Simulation summary

L11 CoPt; PBEsol; density 16.18 g/cm³; avg. NN distance r_NN 2.620 Å; length of lattice vector a 2.664 Å; c-axis lattice parameter 12.73 Å; average distance from the Co site to its 12 nearest neighbors 2.642 Å [lab value: CoPt (P4/mmm): density 15.5 g/cm³ (permanent magnet grade)]
EuZnAlP2 in Cm; PBE; density 5.128 g/cm³; avg. NN distance r_NN 2.544 Å
MgCdCo2O4 in Pm; PBE (remark: not the ground state); density 5.028 g/cm³; avg. NN distance r_NN 2.004 Å; length of lattice vector a 5.402 Å; b-axis lattice constant 3.344 Å; c-axis lattice parameter 5.823 Å; lattice angle β of the conventional cell 90.15 °
K2BiNbO6 in Fm-3m; PBE; density 5.640 g/cm³; avg. NN distance r_NN 2.193 Å; length of lattice vector a 8.246 Å; average distance from the Bi site to its 6 nearest neighbors 2.128 Å
LaPd2Si2 in I4/mmm; PBE; density 7.332 g/cm³; avg. NN distance r_NN 2.622 Å; length of lattice vector a 4.304 Å; c-axis lattice parameter 9.974 Å; average distance from the Pd site to its 4 nearest neighbors 2.508 Å [lab value: a = 4.284, c = 9.862 Å (ThCr2Si2-type tetragonal, powder X-ray diffraction)]
ordered Mg0.5Cd0.5WO3 in R3; PBE; density 8.434 g/cm³; avg. NN distance r_NN 2.053 Å; length of lattice vector a 5.045 Å; c-axis lattice parameter 16.09 Å; average distance from the W site to its 6 nearest neighbors 2.063 Å
Zr2HfCN2 in P3m1; PBEsol; density 9.271 g/cm³; avg. NN distance r_NN 2.274 Å; length of lattice vector a 3.238 Å; c-axis lattice parameter 7.911 Å; average distance from the Zr site to its 6 nearest neighbors 2.293 Å
TiNbO4 in Cmmm; PBE; density 4.997 g/cm³; avg. NN distance r_NN 2.003 Å; length of lattice vector a 6.683 Å; b-axis lattice constant 6.825 Å; c-axis lattice parameter 2.984 Å; shortest distance between niobium and a neighbouring atom 2.029 Å
CaZn2Sb2 in P-3m1; PBEsol; density 5.545 g/cm³; avg. NN distance r_NN 2.775 Å; length of lattice vector a 4.417 Å; c-axis lattice parameter 7.343 Å; average distance from the Zn site to its 4 nearest neighbors 2.698 Å [lab value: a = 4.434, c = 7.449 Å (trigonal CaAl2Si2 type, 173 K, single crystal x-ray diffraction)]
AgNbO3 in R-3; PBEsol; density 6.267 g/cm³; avg. NN distance r_NN 1.997 Å; length of lattice vector a 5.329 Å; c-axis lattice parameter 16.08 Å; average distance from the Ag site to its 6 nearest neighbors 2.460 Å [lab value: AgNbO3 (perovskite type): density 6.782 g/cm³ (X-ray cell volume)]
LaBiSc2O6 in P3m1; PBE; density 6.324 g/cm³; avg. NN distance r_NN 2.203 Å; length of lattice vector a 3.654 Å; c-axis lattice parameter 12.12 Å; average distance from the Bi site to its 7 nearest neighbors 2.494 Å
K2PbCuCl6 in Fm-3m; r2SCAN; density 3.390 g/cm³; avg. NN distance r_NN 2.699 Å; length of lattice vector a 10.32 Å; average distance from the Cl site to its 2 nearest neighbors 2.581 Å
ordered WS1.25Se0.75 in Cm, Cm ordering, 55% unlike pairs; PBE+D3(BJ); density 8.503 g/cm³; avg. NN distance r_NN 2.437 Å; length of lattice vector a 12.96 Å; b-axis lattice constant 6.407 Å; c-axis lattice parameter 5.542 Å; lattice angle β of the conventional cell 105.9 °
ordered CdSe0.5Te0.5 in P3m1; LDA; density 5.935 g/cm³; avg. NN distance r_NN 2.654 Å; length of lattice vector a 4.398 Å; c-axis lattice parameter 7.206 Å; shortest distance between cadmium and a neighbouring atom 2.609 Å
NaLiTa2O6 in R32; PBEsol; density 7.178 g/cm³; avg. NN distance r_NN 2.021 Å; length of lattice vector a 5.357 Å; c-axis lattice parameter 13.62 Å; average distance from the Na site to its 12 nearest neighbors 2.742 Å
RhPtCu2Al8 in C222; PBE; density 5.731 g/cm³; avg. NN distance r_NN 2.560 Å; length of lattice vector a 4.988 Å; b-axis lattice constant 8.664 Å; c-axis lattice parameter 8.595 Å; average distance from the Rh site to its 10 nearest neighbors 2.570 Å
PbLaScO4 in I4mm; PBEsol; density 7.451 g/cm³; avg. NN distance r_NN 2.133 Å; length of lattice vector a 3.912 Å; c-axis lattice parameter 13.25 Å; mean first-shell distance ⟨R⟩ for the Pb site 2.165 Å
Al3Hf2C2N3 in Imm2; r2SCAN; density 8.150 g/cm³; avg. NN distance r_NN 2.113 Å; length of lattice vector a 3.077 Å; b-axis lattice constant 4.356 Å; c-axis lattice parameter 15.33 Å; average distance from the Al site to its 6 nearest neighbors 2.142 Å
Co2Ru3Si10 in I4/mmm; PBEsol; density 5.619 g/cm³; avg. NN distance r_NN 2.356 Å; length of lattice vector a 3.724 Å; c-axis lattice parameter 29.92 Å; average distance from the Ru site to its 8 nearest neighbors 2.456 Å
Ga4PSb3 in Amm2; PBE; density 5.073 g/cm³; avg. NN distance r_NN 2.547 Å; length of lattice vector a 4.273 Å; b-axis lattice constant 8.550 Å; c-axis lattice parameter 12.10 Å; average distance from the P site to its 4 nearest neighbors 2.493 Å
NaCl-type LaS; PBEsol; density 5.808 g/cm³; avg. NN distance r_NN 2.902 Å; length of lattice vector a 5.804 Å; average distance from the La site to its 6 nearest neighbors 2.902 Å [lab value: density 5.61 g/cm³ (cubic, 298 K), a = 5.854 Å (diffraction)]
N2OBr in R-3m; rev-vdW-DF2; density 3.604 g/cm³; avg. NN distance r_NN 1.969 Å; length of lattice vector a 2.982 Å; c-axis lattice parameter 44.49 Å; average distance from the Br site to its 6 nearest neighbors 2.982 Å
Ni; PBEsol; density 9.354 g/cm³; avg. NN distance r_NN 2.452 Å; length of lattice vector a 3.467 Å; average distance from the Ni site to its 12 nearest neighbors 2.452 Å [lab value: density 8.9 g/cm³ (fcc, 298 K), a = 3.517 Å (fcc)]
BaAg2O2 in I41/amd; r2SCAN; density 6.898 g/cm³; avg. NN distance r_NN 2.178 Å; length of lattice vector a 5.856 Å; c-axis lattice parameter 10.81 Å; average distance from the Ba site to its 2 nearest neighbors 2.581 Å